Simulation summary

## GaHf<sub>3</sub>N<sub>2</sub> in R3m
r2SCAN results
bulk modulus B: 191 GPa

## sodium aluminum molybdate (NaAlMo<sub>2</sub>O<sub>8</sub>) in C2/c
the RPA on the volume (on PBEsol's orbitals) results
V<sub>RPA</sub>: 14.21 Å³ per atom
observed: volume 14.07 Å³/atom (diffraction)

## vanadium monoxide (VO) in Pmmn
r2SCAN+U results
modulus of rigidity: 105 GPa
Young's modulus E: 264 GPa

## Na2Bi4O7 in C2/c
r2SCAN results
modulus of rigidity: 12 GPa
Young's modulus E: 28 GPa

## Ti<sub>8</sub>C<sub>5</sub> in R-3m
r2SCAN results
net magnetization: 0.00 μB per atom

## PbO in P4/nmm
r2SCAN results
E<sub>form</sub>: -1.25 eV per atom
observed: formation enthalpy -217.3 kJ/mol (litharge, 298 K)

## Ag<sub>4</sub>As<sub>2</sub>O<sub>5</sub> in Pnna
r2SCAN results
r2SCAN electronic dielectric constant: 5.19

## CaCo<sub>2</sub>GeN in Cmcm
r2SCAN+DMFT at 600 K with a fixed double counting, paramagnetic results
energy gap from paramagnetic DMFT: 0.0 eV
ratio of the DMFT effective mass to the band mass: 1.36
linear specific-heat coefficient γ (DMFT, per f.u.): 6.0 mJ/(mol K²)
largest instantaneous local magnetic moment along one axis from DMFT: 1.45 μ_B
largest dynamically screened local magnetic moment along a single axis in the paramagnetic phase (DMFT): 0.17 μ_B

## MnFe<sub>4</sub>Ga in P-1
PBEsol+DMFT at 600 K with a fixed double counting, paramagnetic results
energy gap from paramagnetic DMFT: 0.0 eV
largest instantaneous local magnetic moment along one axis from DMFT: 3.32 μ_B
long-time local moment from DMFT: 3.00 μ_B

## FePd<sub>4</sub>Pt<sub>5</sub> in Cmmm
r2SCAN results
volume: 14.9 Å³ per atom

## CdPtTeO<sub>6</sub> in P-31c
HSE06 results
theoretical minimum direct band gap: 3.59 eV

## KNaS<sub>2</sub>O<sub>7</sub> in P-1
diffusion Monte Carlo on cohesion (with LDA's fixed nodes, against r2SCAN+rVV10) results
DMC correction to the cohesive energy: -0.14 eV per atom

## Li<sub>4</sub>Sn<sub>3</sub>O<sub>8</sub> in R-3m
r2SCAN results
E<sub>form</sub>: -1.89 eV per atom

## MnFeGa (0001) in P6<sub>3</sub>/mmc
r2SCAN results
remark: perhaps lowered by a distortion
surface energy: 1.63 J/m²

## ThHg<sub>2</sub>Sn in P4/mmm
r2SCAN results
theoretical E<sub>gap</sub>: 0.00 eV

## Cu<sub>6</sub>TiWS<sub>8</sub> in F-43m
r2SCAN+rVV10 results
volume: 19.6 Å³ per atom

## AlPSe<sub>4</sub> in I222
HSE06 results
E<sub>form</sub>: -0.50 eV per atom

## Fe8Co2Ga in C2/m
r2SCAN results
maximum local magnetic moment: 2.84 μ_B
net magnetization: 2.24 T
spin polarization ratio at the Fermi energy (absolute value): 32 %
energy of the lowest non-ferromagnetic order relative to the ferromagnetic state: 78 meV per magnetic atom

## LiC3O3N3H3Cl in R3m
r2SCAN results
D<sub>calc</sub>: 1.74 g/cc
formation energy with respect to competing phases: -5 meV atom⁻¹
cohesive energy (E<sub>coh</sub>): 4.87 eV per atom

## Zn<sub>3</sub>MnFe<sub>8</sub>O<sub>16</sub> in P-4m2
r2SCAN+U results
E<sub>form</sub>: -1.74 eV per atom

## Rh<sub>7</sub>Pt<sub>2</sub> (10-10) in P-31m
r2SCAN results
vacuum work function: 4.82 eV

## Ti<sub>2</sub>VO<sub>5</sub> in C2/c
the RPA on the spins' coupling (on r2SCAN+U's orbitals) results
FM stabilisation energy in the random-phase approximation (RPA): -15 meV per magnetic atom
RPA cation–anion–cation exchange constant: -7.6 meV

## CdAlAsSe in R3m
r2SCAN results
E<sub>form</sub>: -0.68 eV per atom

## Y2GaSn in P21/m, (012) surface
r2SCAN results
vacuum work function: 3.81 eV